First-principles data

FeCo₃Ga₄ [#229] by DFT-PBEsol => mean atomic volume 11.4 Å3/atom
Be3As2 [I41/acd], no spin by DFT-r2SCAN => mean atomic volume 14.8 Å3/atom
SrB₂O₄ [#60] by DFT-r2SCAN => mean atomic volume 12.3 Å3/atom [lab value: volume = 12.26 Å³/atom (293 K, diffraction)]
aragonite-type SrCO₃ by DFT-r2SCAN => mean atomic volume 12.9 Å3/atom [lab value: volume = 12.95 Å³/atom (diffraction)]